Q: What does Stillinger-Weber (force field) give for ordered ZnS0.5Se0.5 [Cm, No. 8]?
A: The V/N is 21.4 Å^3/atom.

Task: estimate the rSCAN result for YCuZn2 [Fm-3m].
Answer: V/N 16.9 Å^3/atom

Task: estimate the PET-OMat-S (machine-learned potential) result for Ge3C [P3m1].
Answer: V/N 17.6 Å^3/atom

Q: What does DFT-r2SCAN give for ZrTaVSi6 [P2]?
A: The V/N is 14.5 Å^3/atom.

As measured, NiTe (P63/mmc) has a volume of 18.15 Å³/atom (diffraction).
Task: estimate the DFT (LDA) result for NiTe [R-3m, No. 166].
Answer: V/N 19.9 Å^3/atom

Task: estimate the SevenNet-0+D3(BJ) (machine-learned potential) result for Al6AsP2Sb3 [P31m, No. 157].
Answer: V/N 24.6 Å^3/atom

Experiment gives As (Cmce) a volume of 22.43 Å³/atom (diffraction).
Q: What does PBE+D3(BJ) give for As [Cmce, No. 64]?
A: The V/N is 21.7 Å^3/atom.

As measured, CoSSb (Pmn21) has a volume of 17.15 Å³/atom (diffraction).
Task: estimate the DFT-PBEsol result for costibite CoSSb [Pmn21, No. 31].
Answer: V/N 16.5 Å^3/atom

Task: estimate the DFT-r2SCAN result for AgCu2Ni [P4mm, No. 99].
Answer: V/N 12.6 Å^3/atom

Measurements on Na3S4Sb (P-421c) find a volume of 23.39 Å³/atom (diffraction).
Task: estimate the PET-OMat-S (machine-learned potential) result for cubic Na3S4Sb.
Answer: V/N 23.8 Å^3/atom

Q: What does DFT-PBEsol give for As2GaIn2P [Cm, No. 8]?
A: The V/N is 25.3 Å^3/atom.

Q: What does PET-OMAD-S (machine-learned potential) give for HfZr2N3 [Immm]?
A: The V/N is 11.6 Å^3/atom.

Task: estimate the PET-OMAD-S (machine-learned potential) result for Ge3SSe3Sn3Te2 [Amm2, No. 38].
Answer: V/N 25.4 Å^3/atom

In the lab, MgI2 (P-3m1) shows a volume of 34.18 Å³/atom (150 K, diffraction).
Task: estimate the rVV10 result for CdI2-type MgI2 [P-3m1].
Answer: V/N 34.6 Å^3/atom

Task: estimate the optB88-vdW result for Zn4S3Se [Cm].
Answer: V/N 21.2 Å^3/atom

Measurements on Ag (Fm-3m) find a volume of 17.06 Å³/atom (diffraction).
Q: What does PET-OMat-S (machine-learned potential) give for fcc Ag?
A: The V/N is 17.9 Å^3/atom.

Q: What does DFT-PBEsol give for ordered InAs0.75Sb0.25 [I-42m, No. 121]?
A: The V/N is 29.8 Å^3/atom.

Task: estimate the r2SCAN+rVV10 result for ordered W0.5Mo0.5Se2 [Pmma, No. 51].
Answer: V/N 20.7 Å^3/atom

Q: What does EAM (force field) give for TiAl [P4/nmm] (remark: doubtful: it relaxed to a cell whose proportions differ from the given one's by over 8%)?
A: The V/N is 16.6 Å^3/atom.

Task: estimate the DFT-PBE result for GeSi3Sn2 [Imm2, No. 44].
Answer: V/N 26.0 Å^3/atom

Q: What does MACE-MPA-0 (machine-learned potential) give for GeLiNO [Pca21, No. 29]?
A: The V/N is 11.4 Å^3/atom.

Q: What does PBE+D4 give for BiS2Sb3Se2Te2 [Cm, No. 8]?
A: The V/N is 28.3 Å^3/atom.

Q: What does rigid-ion Morse (force field) give for BaSrZr2O6 [R3m] (remark: doubtful)?
A: The V/N is 14.6 Å^3/atom.

Measurements on ClCu (P63mc) find a volume of 21.25 Å³/atom (diffraction).
Task: estimate the DFT-PBEsol result for beta-ClCu.
Answer: V/N 18.7 Å^3/atom

Task: estimate the DFT-PBEsol result for CdCuMgO4Zn [Pm, No. 6].
Answer: V/N 12.6 Å^3/atom

Task: estimate the PET-MAD-S 1.6+D3(BJ) (machine-learned potential) result for Zn4ZrSnSiGeN8 [P1].
Answer: V/N 12.0 Å^3/atom

Task: estimate the PET-OMat-S+D3(BJ) (machine-learned potential) result for ordered In0.8Al0.2As [I-4m2, No. 119].
Answer: V/N 27.3 Å^3/atom

Q: What does r2SCAN+rVV10 give for C2CrTa [P-6, No. 174]?
A: The V/N is 10.5 Å^3/atom.

Q: What does PET-OMAD-S (machine-learned potential) give for Rh3Ti2Zn3 [Fmmm, No. 69]?
A: The V/N is 13.8 Å^3/atom.

Q: What does DFT-r2SCAN give for NbO6Pb2Zr [Fm-3m, No. 225]?
A: The V/N is 13.9 Å^3/atom.

Task: estimate the optB88-vdW result for chalcopyrite MgSiAs2 [I-42d].
Answer: V/N 24.0 Å^3/atom

Task: estimate the MACE-MPA-0 (machine-learned potential) result for ordered Ge0.5Si0.5O2 [P2/c, No. 13].
Answer: V/N 8.7 Å^3/atom